When ScPtSn (P-62m) is measured, a = 7.41, c = 3.62 Å (Fe2P type). r2SCAN meta-GGA gives ScPtSn in P-62m a unit cell dimension a of 7.403 Å, a c-axis length of 3.715 Å, a ρ_calc of 10.13 g/cm³, an average nearest-neighbour interatomic distance of 2.794 Å and a mean interatomic distance between platinum and its 9 nearest neighbouring atoms of 2.844 Å.

r2SCAN meta-GGA gives Y2NiSi2 in C2/m a unit cell dimension a of 10.25 Å, a unit-cell edge length b of 4.169 Å, a c-axis length of 10.06 Å, a ρ_calc of 5.137 g/cm³, an average nearest-neighbour interatomic distance of 2.603 Å and a ∠(a, c) of the conventional cell of 118.3 deg.

r2SCAN meta-GGA gives AlLa₃O in Cmcm a unit cell dimension a of 3.873 Å, a unit-cell edge length b of 13.06 Å, a c-axis length of 10.24 Å, a ρ_calc of 5.899 g/cm³, an average nearest-neighbour interatomic distance of 2.723 Å and a shortest interatomic distance of 2.585 Å.

r2SCAN meta-GGA gives Ni at the Au position in Ag₇Au₂ in P3̄1m (with 16.7% nickel) a unit cell dimension a of 5.003 Å, a c-axis length of 7.073 Å, an average of the 12 shortest interatomic distances from the doping site of 2.843 Å and a ΔV_atom/V_atom of -1.666 %.

r2SCAN meta-GGA gives Y substituting for Zr in Mg2HfZrN4 in P2/m (1 in 4) a unit cell dimension a of 5.458 Å, a unit-cell edge length b of 3.216 Å, a c-axis length of 5.576 Å, an average of the 6 shortest interatomic distances from the doping site of 2.315 Å and a ΔV_atom/V_atom of 1.448 %.

r2SCAN meta-GGA gives Mo₆W₅V in Immm a unit cell dimension a of 4.448 Å, a unit-cell edge length b of 6.293 Å and a c-axis length of 13.33 Å.

r2SCAN meta-GGA gives La substituting for Ta in TaMoN in P4/nmm (25% La) a unit cell dimension a of 3.187 Å, a c-axis length of 7.875 Å, an average of the 5 shortest interatomic distances from the doping site of 2.340 Å and a ΔV_atom/V_atom of 8.071 %.

r2SCAN meta-GGA predicts that Sn substituting for Ta in SbTaO4 in Pnna (1 in 8) has a unit cell dimension a of 5.565 Å, a unit-cell edge length b of 11.88 Å, a c-axis length of 4.957 Å, an average of the 6 shortest interatomic distances from the doping site of 2.057 Å and a ΔV_atom/V_atom of -0.161 %.

r2SCAN+D3(BJ) gives NaH₂I in P2₁/m a unit cell dimension a of 4.421 Å, a unit-cell edge length b of 4.447 Å and a c-axis length of 9.395 Å.

r2SCAN meta-GGA predicts that NbAlCN in P3m1 has a unit cell dimension a of 3.238 Å and a c-axis length of 5.528 Å.

r2SCAN meta-GGA gives SrWO4 in C2/c a unit cell dimension a of 7.696 Å, a unit-cell edge length b of 11.94 Å and a c-axis length of 5.442 Å.

r2SCAN meta-GGA predicts that Te at the Cl position (site 1 of 4) in cuprous tetrachloroaluminate (CuAlCl₄) in Pna2₁ (substituted fraction x = 1/16) has a unit cell dimension a of 13.20 Å, a unit-cell edge length b of 7.783 Å, a c-axis length of 6.108 Å, an average of the 2 shortest interatomic distances from the doping site of 2.491 Å and a ΔV_atom/V_atom of 6.161 %.

r2SCAN meta-GGA gives Sn at the In position (site 2 of 2) in ordered In₀.₅Ga₀.₅Sb in C222 (substituted fraction x = 1/9) a unit cell dimension a of 3.171 Å, a unit-cell edge length b of 24.09 Å, a c-axis length of 8.057 Å, an average of the 6 shortest interatomic distances from the doping site of 3.082 Å and a ΔV_atom/V_atom of 0.200 %.

r2SCAN meta-GGA gives N at the O position (next to 2 Ir and 1 Ru) in IrRuO₄ in Cmmm (substituted fraction x = 1/16) a unit cell dimension a of 6.345 Å, a unit-cell edge length b of 6.344 Å, a c-axis length of 3.134 Å, an average of the 3 shortest interatomic distances from the doping site of 1.909 Å and a ΔV_atom/V_atom of 0.111 %.

r2SCAN meta-GGA predicts that SnGaBaSb₃ in P2₁/m has a unit cell dimension a of 9.251 Å, a unit-cell edge length b of 4.516 Å and a c-axis length of 9.711 Å.

r2SCAN meta-GGA gives Zn₂Ag₂Sr₃P₄ in P3̄m1 a unit cell dimension a of 4.291 Å and a c-axis length of 15.37 Å.

r2SCAN+D3(BJ) gives Br at the Se position in skippenite (Bi₂Se₂Te) in R3̄m (substituted fraction x = 1/14) a unit cell dimension a of 4.272 Å, a c-axis length of 29.77 Å, an average of the 3 shortest interatomic distances from the doping site of 3.081 Å and a ΔV_atom/V_atom of 1.111 %.

r2SCAN meta-GGA gives Pb at the Ga position in GaAg₃Au₃ in P6₃/m (substituted fraction x = 1/4) a unit cell dimension a of 7.699 Å, a c-axis length of 4.801 Å, an average of the 12 shortest interatomic distances from the doping site of 2.980 Å and a ΔV_atom/V_atom of 2.523 %.

r2SCAN meta-GGA gives Sn substituting for Sb in Al4As3Sb in I212121 (1 in 4) a unit cell dimension a of 5.771 Å, a unit-cell edge length b of 5.794 Å, a c-axis length of 23.40 Å, an average of the 4 shortest interatomic distances from the doping site of 2.642 Å and a ΔV_atom/V_atom of 0.203 %.

r2SCAN meta-GGA gives Pb at the Ga position in GaZr₃N₂ in P6₃/mmc (substituted fraction x = 1/6) a unit cell dimension a of 3.239 Å, a c-axis length of 19.68 Å, an average of the 12 shortest interatomic distances from the doping site of 3.126 Å and a ΔV_atom/V_atom of 1.229 %.

r2SCAN meta-GGA predicts that Al₃Cu₄Ir₃ in P2/m has a unit cell dimension a of 5.833 Å, a unit-cell edge length b of 2.856 Å, a c-axis length of 8.589 Å, a ρ_calc of 11.08 g/cm³, an average nearest-neighbour interatomic distance of 2.517 Å and a ∠(a, c) of the conventional cell of 107.2 deg.

r2SCAN meta-GGA gives As substituting for Bi in BaPd4BiP2 in P4/mmm (1 in 4) a unit cell dimension a of 4.171 Å, a c-axis length of 9.657 Å, an average of the 8 shortest interatomic distances from the doping site of 2.624 Å and a ΔV_atom/V_atom of -1.958 %.

DFT (PBEsol) predicts that As at the Pt position in L12 Ni₃Pt (substituted fraction x = 1/8) has a unit cell dimension a of 3.592 Å, an average of the 12 shortest interatomic distances from the doping site of 2.518 Å and a ΔV_atom/V_atom of -0.741 %.

r2SCAN meta-GGA predicts that Pb substituting for Sb in Y5Sb3 in P63/mcm (1 in 12) has a unit cell dimension a of 8.985 Å, a c-axis length of 6.364 Å, an average of the 11 shortest interatomic distances from the doping site of 3.336 Å and a ΔV_atom/V_atom of 0.524 %.

r2SCAN meta-GGA predicts that Co at the Cu position (12-fold site) in Al₆Cu₇ in R3̄m (substituted fraction x = 1/28) has a unit cell dimension a of 4.860 Å, a c-axis length of 25.19 Å, an average of the 12 shortest interatomic distances from the doping site of 2.557 Å and a ΔV_atom/V_atom of -0.385 %.

r2SCAN meta-GGA gives Sb at the Si position (site 4 of 4) in Ni₃Co₅Si₄ in Pm (substituted fraction x = 1/8) a unit cell dimension a of 4.930 Å, a unit-cell edge length b of 3.710 Å, a c-axis length of 7.089 Å, an average of the 10 shortest interatomic distances from the doping site of 2.502 Å and a ΔV_atom/V_atom of 3.866 %.

r2SCAN+D3(BJ) gives WMoSSe3 in Pmm2 a unit cell dimension a of 3.270 Å, a unit-cell edge length b of 12.90 Å and a c-axis length of 5.654 Å.

r2SCAN meta-GGA gives P at the S position (site 5 of 5) in ordered Mg₀.₁₂₅Zn₀.₈₇₅S₀.₆₂₅Se₀.₃₇₅ in P3m1 (substituted fraction x = 1/15) a unit cell dimension a of 3.894 Å, a c-axis length of 25.74 Å, an average of the 4 shortest interatomic distances from the doping site of 2.365 Å and a ΔV_atom/V_atom of 0.106 %.

r2SCAN meta-GGA gives Be substituting for Pt in A15 Nb3Pt in Pm-3n (1 in 8) a unit cell dimension a of 5.158 Å, an average of the 12 shortest interatomic distances from the doping site of 2.814 Å and a ΔV_atom/V_atom of -0.788 %.

In the lab, FeMoO4 (C2/m) shows a = 10.29, b = 9.37, c = 7.1 Å (nanostructure, powder X-ray diffraction, on the paper's own axes). r2SCAN meta-GGA gives α-ferrous molybdate in C2/m a unit cell dimension a of 9.661 Å, a unit-cell edge length b of 8.843 Å and a c-axis length of 7.621 Å.

r2SCAN meta-GGA predicts that NbSe₄ in C2/c has a unit cell dimension a of 8.423 Å, a unit-cell edge length b of 8.424 Å and a c-axis length of 6.448 Å.

r2SCAN meta-GGA gives Rh₂SrSiGe in P4/nmm a unit cell dimension a of 4.246 Å, a c-axis length of 10.02 Å, a ρ_calc of 7.243 g/cm³, an average nearest-neighbour interatomic distance of 2.614 Å and a shortest interatomic distance of 2.432 Å.